First-principles data

[r2SCAN meta-GGA] CdZnTi2O6 (space group R3): net spin moment = 0.00 μ_B/atom
[r2SCAN meta-GGA] In1 Rh2 Sc1 (space group P4/mmm, tetragonal): net spin moment = 0.00 μ_B/atom
[r2SCAN, of the electrons alone, at long wavelengths] WO3 (space group P6mm): optical refractive index = 2.240, n_max − n_min = 0.356; vs experimental value: WO3 (P21/c): refractive index = 2.5 (single crystal, 298 K, mean of principal indices, modified Chaulnes method), size of the birefringence = 0.42 (single crystal, 298 K, maximum birefringence, modified Chaulnes method)
[linear response in PBEsol] B2 Ca1 Zn1 (space group R3m, rhombohedral): electron-phonon coupling constant λ = 0.52
[HSE06 hybrid DFT] ilmenite AgSbO3 (space group R-3): calculated band gap = 1.79 eV; vs experimental value: optical gap = 2.5 eV (at room temperature, by spectroscopic ellipsometry, on a pressed pellet)
[HSE06 hybrid DFT] Cs1 Ga1 Te2 (space group I4/mcm, tetragonal): calculated minimum direct band gap = 2.19 eV
[anisotropic Eliashberg theory in r2SCAN] half-Heusler ZrRuSb: anisotropic Migdal–Eliashberg critical temperature Tc calculated with r²SCAN = 7.5 K
[HSE06 hybrid DFT] O6 Pb1 V2 (space group C2/m, monoclinic): calculated band gap = 3.15 eV; vs experimental value: O6 Pb1 V2 (Pnma): band gap = 2.6 eV
[r2SCAN meta-GGA] PdPbSb (space group P213): heat of formation = -0.23 eV/atom
[HSE06+D3] Na1 P1 S2 (space group C2/c, monoclinic): V/N = 22.1 Å^3/atom
[r2SCAN meta-GGA] Cs2 I3 Tl1 (space group P-3m1, trigonal): net spin moment = 0.00 μ_B/atom
[r2SCAN+rVV10] O11 S3 Sr2 (space group P1, triclinic): calculated band gap = 6.32 eV
[HSE06 hybrid DFT] Ag1 Gd1 Te2 (space group P3m1, trigonal): calculated band gap = 1.73 eV
[r2SCAN+U] Mn1 Na2 O6 Te1 (space group R3, rhombohedral): calculated minimum direct band gap = 2.67 eV
[r2SCAN+rVV10] I2 Ru1 Y2 (space group P2_1/m, monoclinic), non-spin-polarized: ρ = 5.89 g/cm3, cohesive energy of the solid = 4.58 eV/atom, density of states at the Fermi level = 0.092 per eV per atom
[r2SCAN meta-GGA] Mg1 Pd2 Sn1 (space group P4/mmm, tetragonal): heat of formation = -0.56 eV/atom